{"compound": "Sr2Cu2CoO2S2", "space_group": "I4/mmm, tetragonal", "method": "DFT-r2SCAN", "formation energy [eV/atom]": -1.57}
{"compound": "Ag3Al5S9", "space_group": "Cc", "method": "r2SCAN+rVV10", "formation energy [eV/atom]": -0.95}
{"compound": "Mo3(P2O7)2", "space_group": "P-1, triclinic", "method": "r2SCAN+U", "formation energy [eV/atom]": -2.28}
{"compound": "La12Pd24Zn8Ga", "space_group": "Pm-3m, cubic", "method": "DFT-r2SCAN", "formation energy [eV/atom]": -0.79}
{"compound": "CuAl2VN4", "space_group": "Pmn21, orthorhombic", "method": "DFT-r2SCAN", "formation energy [eV/atom]": -1.02}
{"compound": "Mn8CoNiPt6", "space_group": "Ama2, orthorhombic", "method": "DFT-r2SCAN", "formation energy [eV/atom]": -0.59}
{"compound": "NpHO", "space_group": "R-3m", "method": "DFT-r2SCAN", "formation energy [eV/atom]": -2.21}
{"compound": "Ca3ScAlSiS8", "space_group": "Pc", "method": "DFT-r2SCAN", "formation energy [eV/atom]": -1.86}
{"compound": "Li2ZnSnTe4", "space_group": "I-4, tetragonal", "method": "r2SCAN+rVV10", "formation energy [eV/atom]": -0.65}
{"compound": "LiZrNbN3", "space_group": "Cmcm, orthorhombic", "method": "DFT-PBEsol", "formation energy [eV/atom]": -1.35}
{"compound": "Ta28HgTe4Se4", "space_group": "Cmcm, orthorhombic", "method": "r2SCAN+rVV10", "formation energy [eV/atom]": -0.26}
{"compound": "ZnFeCr4O8", "space_group": "F222, orthorhombic", "method": "r2SCAN+U", "formation energy [eV/atom]": -2.21}
{"compound": "ThO(CO3)", "space_group": "P-62c, hexagonal", "method": "r2SCAN+rVV10", "formation energy [eV/atom]": -2.90}
{"compound": "Co2Ni5Al", "space_group": "P4/mmm, tetragonal", "method": "DFT-r2SCAN", "formation energy [eV/atom]": -0.20}
{"compound": "LiAgAl6", "space_group": "Fm-3m, cubic", "method": "DFT-r2SCAN", "formation energy [eV/atom]": -0.01}
{"compound": "MgHgO2", "space_group": "R-3m, rhombohedral", "method": "r2SCAN+rVV10", "formation energy [eV/atom]": -1.74}
{"compound": "InSb4Te7", "space_group": "P-3m1, trigonal", "method": "r2SCAN+rVV10", "formation energy [eV/atom]": -0.17}
{"compound": "MgAl2HfN4", "space_group": "R-3m", "method": "DFT-r2SCAN", "formation energy [eV/atom]": -1.48}
{"compound": "Cs2Zr11Al3Bi2", "space_group": "I4/mmm, tetragonal", "method": "DFT-r2SCAN", "formation energy [eV/atom]": -0.32}
{"compound": "HfZr3Sn4O12", "space_group": "P1, triclinic", "method": "DFT-r2SCAN", "formation energy [eV/atom]": -2.77}
{"compound": "Cu5Pb2Sn4", "space_group": "P-3m1", "method": "r2SCAN+rVV10", "formation energy [eV/atom]": 0.05}
{"compound": "LaBO3", "space_group": "C2/c, monoclinic", "method": "DFT-r2SCAN", "formation energy [eV/atom]": -3.31}
{"compound": "NiAl7", "space_group": "Fm-3m", "method": "DFT-r2SCAN", "formation energy [eV/atom]": -0.10}
{"compound": "Cu2GeS3", "space_group": "Imm2, orthorhombic", "method": "DFT-HSE06", "formation energy [eV/atom]": -0.43, "observed": "Cu2GeS3 (Cc): formation enthalpy = -0.369 eV per atom (by electromotive force measurements)"}
{"compound": "Ga38As33", "space_group": "P31m", "method": "r2SCAN+rVV10", "formation energy [eV/atom]": -0.34}
{"compound": "AgGaSi3H2Br3", "space_group": "C2/m, monoclinic", "method": "DFT-r2SCAN", "formation energy [eV/atom]": -0.34}
{"compound": "MgTaN2", "space_group": "R-3m, rhombohedral", "method": "DFT-r2SCAN", "formation energy [eV/atom]": -1.28}
{"compound": "LiCa5V3O9", "space_group": "P1, triclinic", "method": "DFT-HSE06", "formation energy [eV/atom]": -2.73}
{"compound": "D022 Pd3In", "method": "r2SCAN+rVV10", "formation energy [eV/atom]": -0.51}
{"compound": "LuAcS3", "space_group": "Pnma, orthorhombic", "method": "r2SCAN+rVV10", "formation energy [eV/atom]": -2.48}
{"compound": "BaNi2P4", "space_group": "Cccm, orthorhombic", "method": "DFT-PBEsol", "formation energy [eV/atom]": -0.73}
{"compound": "Ba2BiAlO6", "space_group": "Fm-3m, cubic", "method": "DFT-r2SCAN", "formation energy [eV/atom]": -2.45}